Measurements on RhO2 (P42/mnm) find a formation enthalpy of -244.9 kJ/mol, or -0.8462 eV/atom (powder, 298.15 K, solid-state EMF cell).
Task: estimate the the learned potential PET-MAD, at its own relaxed structure and not DFT's result for RhO2 (#205).
Answer: MLIP-relaxed volume 9.47 Å^3/atom, MLFF-predicted E_form after MLFF relaxation -0.895 eV atom⁻¹ and MLIP energy above competing phases (MLIP-relaxed structures) 51 meV per atom

Task: estimate the the learned potential PET-MAD, at its own relaxed structure and not DFT's result for K2Au2I (P63/mmc).
Answer: MLIP-relaxed volume 34.10 Å^3/atom, MLFF-predicted E_form after MLFF relaxation -0.799 eV atom⁻¹ and MLIP energy above competing phases (MLIP-relaxed structures) 94 meV per atom

Q: What does the learned potential PET-MAD, at its own relaxed structure and not DFT's give for Th3Y2Li3 (#166)?
A: The MLIP-relaxed volume is 28.89 Å^3/atom, the MLFF-predicted E_form after MLFF relaxation is 0.062 eV atom⁻¹ and the MLIP energy above competing phases (MLIP-relaxed structures) is 65 meV per atom.

Task: estimate the the learned potential PET-MAD, at its own relaxed structure and not DFT's result for Pd2BaLi4 (#123).
Answer: MLIP-relaxed volume 23.03 Å^3/atom, MLFF-predicted E_form after MLFF relaxation -0.212 eV atom⁻¹ and MLIP energy above competing phases (MLIP-relaxed structures) 131 meV per atom